Computed values

* HfSnSeTe3 [Pm]: HSE06 (remark: doubtful: it includes the strain energy of another functional's geometry) formation energy -0.6 eV per atom
* Cd2Fe3Ge [#166]: PBEsol+DMFT largest lasting moment of a d shell in the paramagnet 1.806 μB, largest instantaneous moment of a d shell 2.296 μB, mass enhancement of the quasiparticles 4.896
* DyFe3B2 [P6/mmm], +6.75% shear strain between [11-20] and [0001]: HSE06 computed band gap 0.0 eV
* Co3CuNi4 [#123]: PBEsol formation energy 0.0 eV per atom
* KNbO3 [Pm-3m]: HSE06 (remark: doubtful: two programs disagree under PBEsol) extinction coefficient at 193 nm 1.226
* CrPt3Te8 [#12]: HSE12s computed band gap 0.0 eV
* Lu4SiGeS2 [#65]: PET-MAD-S 1.6 (machine-learned potential) bulk modulus 87 GPa
* La4AgO7 [C2/m]: r2SCAN density of states within about 0.4 eV of the Fermi level 0.057 states/eV per atom
* Fe6GaMg [#123]: PBEsol (remark: without LO-TO splitting) highest zone-center phonon frequency 372 cm⁻¹
* Cs2NbBr4I2 [#139]: r2SCAN-L (remark: doubtful: a missing or small moment may come from starting with too little spin, or none) density of states within about 0.2 eV of the Fermi level 1.246 states/eV per atom
* PtZn8 [#139], on the lattice of PtAu8: HSE06 density of states within about 0.2 eV of the Fermi level 0.301 states/eV per atom
* Cd5Hg3S8 [P3m1], P3m1 order with 25% unlike pairs: PET-OMat-S (machine-learned potential) formation energy -0.5 eV per atom
* Mn3Co4Al [#69]: BEEF-vdW net magnetic moment 1.5 μB per atom
* NbWCo4 [F-43m]: MACE-MPA-0 (machine-learned potential) bulk modulus 239 GPa
* YInHf2O7 [#74]: PBEsol computed smallest direct gap 1.161 eV
* Nb7Mo [#123]: HSE06 density of states within about 0.2 eV of the Fermi level 0.982 states/eV per atom
* Mg2TaN3 [#15], -0.75% uniaxial strain along [010]: HSE06 lattice constant a 9.464 Å, lattice constant b 6.107 Å, lattice constant c 5.684 Å, density 6.175 g/cm³, mean distance to the nearest neighbour 2.003 Å, shortest distance from N to its first shell of neighbours 1.911 Å
* Cr3NiP4 [#9]: PBEsol formation energy -0.6 eV per atom
* Co2Ag2Ir3 [#8], +1.6% biaxial strain in the (001) plane: r2SCAN (remark: doubtful) volume 15 Å³ per atom
* RbMnBi [#129]: rev-vdW-DF2 largest spin moment on one atom 3.893 μB [experimental value: ordered moment = 4.24 μB (for Mn, at 4.2 K, by neutron diffraction, on a powder)]
* In2AlAs3 [Cmcm]: HSE06 density of states within about 0.4 eV of the Fermi level 0.376 states/eV per atom
* InGaAl2Sb4 [#160]: PBEsol elastic constant C44 23.61 GPa, Poisson's ratio (Hill average) 0.277, Vickers hardness (empirical estimate) 3.945 GPa, longitudinal speed of sound in a polycrystal 4.136 km/s, transverse speed of sound in a polycrystal 2.298 km/s, elastic Debye temperature 244.0 K
* TiPt2SSe5 [Cm]: PBEsol+DMFT computed band gap 0.5 eV
* Co5Au [#65]: EAM (force field) bulk modulus 173 GPa